Formula & Space group & Case & Method & Calculated E_gap [eV] & measured \\
\hline
Ta2WMn & - & (100) slab, t_film ≈ 9 Å, surface ∥ parent {110}_cubic, outermost Mn → Cu & HSE06 & 0.0 & - \\
Nb2CoPtGe2 & Pmc21, No. 26 & - & PBEsol & 0.0 & - \\
Co2Pt2Ni5 & C2/m, No. 12 & - & WC & 0.0 & - \\
MgZrRh & P4/nmm & (100) surface, 9.7 Å film & HSE06 & 0.0 & - \\
Mg2CuNiGe2 (010) surface & Ibam, No. 72 & 18.5 Å thick film & r2SCAN & 0.0 & - \\
L12 Ni3Fe & Pm-3m & (311) surface, 5.3 Å film & HSE06 & 0.0 & - \\
Mg4TiPt5 (110) surface & P4/mmm, No. 123 & 4.1 Å thick film & HSE06 & 0.0 & - \\
W2P3 & C2/m & (100) surface, 10.4 Å film & HSE06 & 0.0 & - \\
MgFeF4 (001) surface & C2/c, No. 15 & 5.3 Å thick film & r2SCAN & 0.8 & - \\
CaMg2Cu2 (001) surface & C2/m, No. 12 & 10.0 Å thick film & HSE06 & 0.0 & - \\
HfTiSi & P4/nmm & - & HSEsol+SOC & 0.0 & - \\
La2YIn3Te6 (010) surface & C2/m, No. 12 & 13.3 Å thick film & HSE06 & 1.0 & - \\
RhPt4 (10-11) surface & R-3m, No. 166 & 9.5 Å thick film & r²SCAN+rVV10+SOC & 0.0 & - \\
ordered Sr3In0.5Al0.5 (100) surface & I4/mmm, No. 139 & 8.6 Å thick film & HSE06 & 0.0 & - \\
Zr2V2C3N & C2/m, No. 12 & - & HSE06 & 0.0 & - \\
IrFe3Ru5 & Imm2, No. 44 & - & HSE06 & 0.0 & - \\
NaAuC2 & P-6m2, No. 187 & - & HSE06 & 2.8 & - \\
Li2MnTeO6 (100) surface & C2, No. 5 & 4.7 Å thick film & HISS & 3.6 & - \\
CdSn4Se5 & I4/m, No. 87 & - & PBEsol & 0.0 & - \\
Zr2VC & P63/mmc & - & HISS & 0.0 & - \\
LaTaN2O & Pmc21 & (110) surface, 9.9 Å film & HISS & 3.3 & bulk LaTaN2O (monoclinic perovskite, C2/m): band gap = 1.95 eV (powder, UV-vis diffuse reflectance) \\
PdTeI (001) surface & P42/mmc, No. 131 & 8.4 Å thick film & HSE12 & 0.0 & - \\
AgBi2F8 & C2/m & - & GAM & 0.0 & - \\
tetragonal Ba2YTaO6 (100) surface & - & 5.9 Å thick film & HSE06 & 4.6 & bulk Ba2YTaO6 (Fm-3m): band gap = 4.6 eV (powder, diffuse reflectance) \\